Simulation summary

[GFN1-xTB (tight binding)] ordered AlP0.75Sb0.25 (R3m): lowest optical phonon at the zone centre (negative if imaginary) = 22.06 cm⁻¹
[PET-OMAD-S+D3(BJ) (machine-learned potential)] PtS4Zr (P2/m): shear modulus (Hill average) = 29.29 GPa, Young's modulus (Hill average) = 74.08 GPa
[MACE-MPA-0 (machine-learned potential)] AuPb4Rh (I422): volume = 24.7 Å³ per atom
[LDA] SnGeBi4S8, sheet: hole mass (harmonic mean over directions) = 0.717 m_e
[PBE] zincblende CdS: volume = 26.1 Å³ per atom [measured: volume 24.81 Å³/atom (diffraction)]
[SevenNet-l3i5 (machine-learned potential)] Ag2BaSe2 (P-3m1): formation energy = -0.89 eV per atom
[revTPSS] AsBiGeTe4 (I-4m2) (remark: doubtful): density of states within about 0.2 eV of the Fermi level = 0.288 states/eV per atom
[PET-OMat-S+D3(BJ) (machine-learned potential)] ordered Ge1.5Si1.5N4 (P-6), +1.5% biaxial strain in the (0001) plane, other dimensions held: energy relative to the unstrained cell = 7.669 meV/atom, mean in-plane stress, positive in tension = 7.040 GPa
[PBEsol] Fe3Pb2 (R-3m): net magnetic moment = 1.29 μB per atom
[revPBE] Au2Bi (Fd-3m): volume = 22.6 Å³ per atom [measured: volume 20.87 Å³/atom (diffraction)]
[PBEsol] low quartz (O2Si), -2.4% biaxial strain in the (0001) plane: volume = 12.3 Å³ per atom [measured: unstrained O2Si (P3221): volume 12.56 Å³/atom (diffraction)]
[PBE0@PBE] zincblende AlAs, +2.4% uniaxial strain along [001]: calculated band gap = 2.69 eV [measured: unstrained AlAs (zincblende, F-43m): band gap 2.15 eV (298 K)]
[LDA] ordered Ga0.5Al0.5 (R-3m), +3% shear strain between [1-100] and [0001]: density of states within about 0.2 eV of the Fermi level = 0.395 states/eV per atom, mean Fermi velocity = 14.27 10⁵ m/s, energy relative to the unstrained cell = -0.015 meV/atom, shear stress = 0.043 GPa
[PBE] AsCaMn2P (P3m1), at 4 GPa: lattice constant a = 3.992 Å, lattice constant c = 6.712 Å, density = 4.586 g/cm³, mean distance to the nearest neighbour = 2.456 Å, change in volume = -6.374 %
[PBEsol] Mg4SnGeSi2N8 (P1): density = 4.052 g/cm³, mean distance to the nearest neighbour = 1.869 Å, lattice constant a = 5.156 Å, lattice constant b = 5.473 Å, lattice constant c = 6.634 Å, mean distance from the Mg site to its 4 nearest neighbours = 2.098 Å
[PBEsol] S8Sn3Ti (R-3m), +0.75% biaxial strain in the (0001) plane: lattice constant a = 7.379 Å, lattice constant c = 17.15 Å, density = 4.069 g/cm³, mean distance to the nearest neighbour = 2.499 Å, shortest distance from Sn to its first shell of neighbours = 2.571 Å, longest distance from Sn to its first shell of neighbours = 2.575 Å
[PBE] O2Sn (P6222): density = 3.583 g/cm³, mean distance to the nearest neighbour = 1.951 Å, lattice constant a = 6.033 Å, lattice constant c = 6.648 Å, shortest distance from Sn to another atom = 1.951 Å [measured: O2Sn (cassiterite, P42/mnm): density 6.99 g/cm³ (gem-quality mineral)]
[PBE] Cu2Zn (I4/mmm), +2% biaxial strain in the (001) plane: density of states within about 0.2 eV of the Fermi level = 0.301 states/eV per atom, mean Fermi velocity = 11.49 10⁵ m/s, mean in-plane stress, positive in tension = 0.278 GPa
[PBE+U] Gd3Ge4Sn (P-62c): largest spin moment on one atom = 6.930 μB
[PBEsol] ordered Pd2Ge0.5Si0.5 (P-6), -1% biaxial strain in the (0001) plane: strain normal to the (0001) plane = 1.750 %
[PBEsol] C9Ge5SiSn3 (P31m), +1% biaxial strain in the (0001) plane: hole mass (harmonic mean over directions) = 0.355 m_e, energy relative to the unstrained cell = 3.078 meV/atom, mean in-plane stress, positive in tension = 3.864 GPa
[EAM (force field)] Ag2Al2Cu (Immm), +1% biaxial strain in the (001) plane, other dimensions held (remark: doubtful: it relaxed to a cell whose proportions differ from the given one's by over 8%): energy relative to the unstrained cell = 2.597 meV/atom, mean in-plane stress, positive in tension = 2.557 GPa
[PBE] Ge4Ni2PdPt (Pm): formation energy = -0.31 eV per atom
[GFN1-xTB (tight binding)] GeSi2 (Imma), at 3 GPa: volume = 21.9 Å³ per atom